Calculations on YRe2SiC (Cmcm) with PBEsol yield a cell volume per atom of 15.3 A^3/atom.
With PBEsol, we obtain for hexagonal cadmium telluride a cell volume per atom of 34.7 A^3/atom. In experiments on CdTe (F-43m), the volume is 34.01 Å³/atom (diffraction).
With PET-OMat-S+D3(BJ) (machine-learned potential), we obtain for KNaH2Se2 (Pm) a cell volume per atom of 21.6 A^3/atom.
Calculations on demicheleite-(Cl) (bismuth sulfochloride) (Pnma) with SevenNet-0+D3(BJ) (machine-learned potential) yield a cell volume per atom of 25.2 A^3/atom. Experimentally, BiSCl (Pnma) has a volume of 25.79 Å³/atom (diffraction).
Calculations on the Cu-Pd compound CuPd3 (Pm-3m) with MEAM (force field) yield a cell volume per atom of 13.8 A^3/atom.
Calculations on Ca4Si5Ge3 (R3m) with r2SCAN yield a cell volume per atom of 23.0 A^3/atom.
With PBEsol, we obtain for Cu2Sb-type manganese aluminum germanide a cell volume per atom of 14.5 A^3/atom. When it is measured, the volume is 15.15 Å³/atom (diffraction).
Calculations on NaLiS2 (P3m1) with PET-OMat-S (machine-learned potential) yield a cell volume per atom of 19.7 A^3/atom.